crystal & symmetry & system & measured & method & remark & volume [Å³/atom] \\
\hline
rhombohedral Nb$_2$S$_3$Se & R3m, no. 160 & - & - & PBE+D3(BJ) & - & 19.1 \\
tetragonal GeBiGaS$_4$ & I$\bar{4}$m2, no. 119 & at 0.5 GPa & - & DFT-PBE & - & 22.2 \\
orthorhombic ZrSi$_5$C$_4$Ge$_2$ & Pmm2, no. 25 & - & - & GFN1-xTB (tight binding) & doubtful: it relaxed to a cell whose proportions differ from the given one's by over 8% & 15.0 \\
hexagonal cobalt monosilicide & P6$_3$/mmc, no. 194 & - & - & MACE-MPA-0 (machine-learned potential) & - & 12.2 \\
trigonal Cu$_2$ZnSnO$_4$ & P$\bar{3}$m1, no. 164 & - & - & DFT (LDA) & - & 12.6 \\
Mg7Li & P-6m2 & -0.5% biaxial strain in the (0001) plane & - & PBE+D4 & - & 21.9 \\
B2 AuMg & Pm$\bar{3}$m, no. 221 & +3.6% uniaxial strain along [001] & unstrained AuMg (Pm-3m): volume 17.48 Å³/atom (diffraction) & revPBE+D3(BJ) & - & 16.7 \\
shandite (Ni$_3$Pb$_2$S$_2$) & - & +2% biaxial strain in the (0001) plane & unstrained Ni3Pb2S2 (R-3m): volume 17.51 Å³/atom (diffraction) & PET-OMat-S (machine-learned potential) & - & 18.7 \\
hexagonal TaNbC$_2$ & P$\bar{6}$m2, no. 187 & P-6m2 order with 62% unlike pairs & - & PET-OMAD-S (machine-learned potential) & - & 11.3 \\
monoclinic HfZr$_3$TiN$_5$ & Cm, no. 8 & -2.4% uniaxial strain along [001] & - & PET-MAD-S 1.6 (machine-learned potential) & - & 11.5 \\
tetragonal gadolinium cuprate & I4/mmm, no. 139 & -1% uniaxial strain along [110] & unstrained Gd2CuO4 (I4/mmm): volume 12.85 Å³/atom (diffraction) & DFT-PBEsol & - & 12.5 \\
trigonal InGaAlN$_3$ & P3m1, no. 156 & - & - & PET-OMat-S (machine-learned potential) & - & 12.8 \\
Ga5AlBi6 & Cm & - & - & revPBE & - & 34.9 \\
monoclinic Mo$_4$SSe$_7$ & Pm, no. 6 & -1% uniaxial strain along [100] & - & r2SCAN+D3(BJ) & - & 20.0 \\
CoI2 & P4/mmm & - & - & PBE+D3(BJ) & not the ground state; doubtful & 35.8 \\
ZnBi & Pbca & +1.5% biaxial strain in the (001) plane & unstrained ZnBi (P63mc): volume 33.44 Å³/atom (diffraction) & DFT-PBEsol & - & 26.7 \\
hexagonal tin carbide & P6$_3$mc, no. 186 & - & - & PET-OMat-S (machine-learned potential) & - & 16.4 \\
tetragonal RuNiAl$_2$ & P4/mmm, no. 123 & -1.5% uniaxial strain along [100] & - & DFT-PBEsol & - & 12.4 \\
monoclinic Mn$_2$NiTeO$_6$ & P2$_1$/c, no. 14 & - & - & PBE+U & - & 11.2 \\
Li2NbOsO6 & R3 & -1.2% biaxial strain in the (0001) plane & - & SevenNet-0 (machine-learned potential) & - & 10.6 \\
tetragonal CuSnO$_2$ & P4mm, no. 99 & +4.5% uniaxial strain along [001] & - & PBE+D3(BJ) & - & 15.6 \\
GeSi5N8 & Pm & - & - & DFT-PBEsol & - & 10.8 \\
LuScNi12P7 & P-6 & - & - & DFT-PBE & - & 12.1 \\
orthorhombic Sm$_3$Ni$_8$B$_6$ & Fmmm, no. 69 & - & - & DFT-PBE & - & 11.7 \\